Compound, Space group, System, Functional, Remark, Computed band gap [eV], observed
LaLuAl₂O₆, Imm2, -, PBE0@PBE, -, 7.11, -
Al₂SeS, P6̄m2, -, PBE+D4, -, 1.27, -
copper monoxide, P6₃mc, -, GGA-PBE, -, 0.00, -
HYO₂, Pmn2₁, -, PBE0@PBE, -, 7.19, -
1T-SnSSe, -, -, HSE06, -, 1.48, "SnSSe (alloy, P-3m1): band gap 1.59 eV (nanostructure, diffuse reflectance)"
Ge₂Bi₂SeTe₄, Cm, -, r²SCAN, doubtful: the gap is so narrow that the bands may be crossed or inverted, 0.14, -
K2SrNiN6O12, Fm-3, -, BLYP, -, 1.25, -
Zr2InC, P63/mmc, on the lattice of Ti2InC, GGA-PBEsol, -, 0.00, -